First-principles data

When alpha-MoSi2 (space group No. 139) is calculated with GGA-PBEsol, the V/N is 13.3 Å³ per atom. As measured, it has a volume of 13.42 Å³/atom (diffraction).
When MgZn2O3 (space group No. 44) (+3.6% shear strain between [001] and [100]) is calculated with PET-OMAD-S (machine-learned potential), the total energy per atom referenced to zero strain is 2.955 meV/atom and the shear stress σs is 2.244 GPa.
When Sn3WO8 (space group No. 3) is calculated with GGA-PBE, the V/N is 13.2 Å³ per atom.
We ran MACE-MPA-0 (machine-learned potential) on TiAgCoAl (space group No. 99) and found that its bulk modulus K is 124 GPa.
When BaNCTeCl (space group No. 11) (+2.4% biaxial strain in the (100) plane, other dimensions held) is calculated with GGA-PBE, the average electron effective mass is 1.79 m_0.
When TaNbAsP (space group Imm2) is calculated with PW91, the theoretical electronic band gap is 0.00 eV.
When SnBi2Te4 (space group No. 119) (at 2 GPa) is calculated with GGA-PBE, the a-axis length is 6.229 Å, the cell parameter along the c axis is 12.33 Å, the mass density is 7.270 g/cc, the nearest-neighbor distance averaged over all atoms is 3.093 Å, the shortest Bi nearest-neighbour distance is 3.093 Å and the d_max from Bi to its first coordination shell is 3.151 Å. Measurements on SnBi2Te4 (trigonal, R-3m) at ambient pressure find a density of 7.49 g/cm³ (calculated from lattice parameters).
When KNaVF6 (space group F-43m) (-1% biaxial strain in the (001) plane) is calculated with GGA-PBEsol, the V/N is 15.2 Å³ per atom.
When W2Ag (space group No. 69) (-1.5% uniaxial strain along [100]) is calculated with SCAN, the theoretical electronic band gap is 0.00 eV.
When HfGe2SiO8 (space group No. 65) is calculated with GGA-PBEsol, the transverse elastic wave velocity in the polycrystal is 4.424 km s⁻¹ and the Debye temperature derived from elastic moduli is 685.4 K.
We ran r2SCAN meta-GGA on AlBa2NbO6 (space group P4/mmm) and found that its theoretical minimum vertical band gap is 1.142 eV.
We ran PBE0@PBE on an isolated sheet of HfSn3Se6S2 (+0.75% biaxial strain in its plane) and found that its EA is 5.36 eV.
We ran GGA-PBE on ZrTi2Cr2N5 (space group R3m) (+2% uniaxial strain along [0001]) and found that its theoretical electronic band gap is 0.00 eV.
When NbCr2RuCN (space group No. 6) (+2% biaxial strain in the (001) plane) is calculated with r2SCAN meta-GGA, the theoretical electronic band gap is 0.00 eV.
When CsRbAl2Cl6 (space group No. 216) (on the lattice of CsRbTl2Cl6) is calculated with optB88-vdW, the theoretical minimum vertical band gap is 3.332 eV.
We ran MACE-MPA-0 (machine-learned potential) on Al3Co (space group Imm2) and found that its bulk modulus K is 112 GPa.
We ran PET-MAD-S 1.6 (machine-learned potential) on InAlP2 (space group P3m1) (-2% biaxial strain in the (11-20) plane) and found that its V/N is 22.5 Å³ per atom.
When CuIrNiAl (space group No. 160) is calculated with SevenNet-l3i5 (machine-learned potential), the bulk modulus K is 195 GPa.
We ran optB88-vdW on HfZrO4 (space group I41/a) (+1.6% uniaxial strain along [001], other dimensions held) and found that its average electron effective mass is 0.88 m_0.
We ran HSE06@PBE on ordered Mg0.25Cd0.75Te (space group No. 156) (+2% uniaxial strain along [11-20]) and found that its theoretical electronic band gap is 1.56 eV.
We ran GGA-PBE on LiRhAl2 (space group Fm-3m) (+2% biaxial strain in the (001) plane) and found that its V/N is 14.0 Å³ per atom. Measurements on unstrained LiRhAl2 (Fm-3m) find a volume of 13.35 Å³/atom (diffraction).
When YGaN2 (space group No. 141) is calculated with r2SCAN meta-GGA, the V/N is 12.4 Å³ per atom.
When MgAg2 (space group No. 71) is calculated with DFT-LDA (remark: without LO-TO splitting), the ω_max(Γ) is 238 cm⁻¹.
When W2RuFe3 (space group No. 40) (+1% biaxial strain in the (010) plane, other dimensions held) is calculated with MACE-MPA-0 (machine-learned potential), the total energy per atom referenced to zero strain is 4.495 meV/atom and the mean in-plane stress (negative in compression) is 5.331 GPa.